Simulation summary

crystal  symmetry  case  method  remark  result  experiment
trigonal ScGaS₃  P3m1, trigonal  external pressure of 0.5 GPa  PBE+D3(BJ)  without LO-TO splitting  highest zone-center phonon 424 cm⁻¹  -
rhombohedral GaScO₃  R3̄, rhombohedral  +1.5% axial strain in the [112̄0] direction  PBEsol  -  calculated smallest direct gap 4.346 eV  -
Be3AlPBi2  P-6m2  -  PBE  -  lattice constant a 3.819 Å; lattice constant c 11.15 Å; density 5.930 g/cm³; mean distance to the nearest neighbour 2.392 Å; shortest distance from P to its first shell of neighbours 2.107 Å; longest distance from P to its first shell of neighbours 2.205 Å  -
cubic PbTiO₃  Pm3̄m, cubic  using the PbHfO₃ cell parameters  revTPSS  -  shear modulus (Hill average) 66.81 GPa; Young's modulus (Hill average) 163.4 GPa; elastic constant C11 167.3 GPa; elastic constant C12 63.96 GPa; elastic constant C44 79.36 GPa  unstrained PbTiO3 (P4mm): Young's modulus 81 GPa (298 K); unstrained PbTiO3 (cubic paraelectric, Pm-3m): C11 234 GPa (783 K), C44 62 GPa (783 K)
rhombohedral GeBiSbS₄  R3m, rhombohedral  -  rev-vdW-DF2  -  lattice constant a 3.910 Å; lattice constant c 37.95 Å; density 5.272 g/cm³; mean distance to the nearest neighbour 2.682 Å  -
cubic RbOs₂O₆  Fd3̄m, cubic  +3% axial strain in the [001] direction  PBE  -  density of states within about 0.4 eV of the Fermi level 0.613 states/eV per atom  -
rhombohedral Hf₂Pb₃C₃Sn₂  R3m, rhombohedral  external pressure of 6 GPa  LDA  -  density of states within about 0.2 eV of the Fermi level 0.504 states/eV per atom  -
GaAs  -  -  MS2  -  shear modulus (Hill average) 44.58 GPa; Young's modulus (Hill average) 111.4 GPa; elastic constant C11 115.6 GPa; elastic constant C12 53.53 GPa; elastic constant C44 56.81 GPa  shear modulus 46.6 GPa, Young's modulus 118 GPa, C11 118.1 GPa, C12 56.6 GPa (298 K), C44 59.4 GPa (zincblende, single crystal, pure)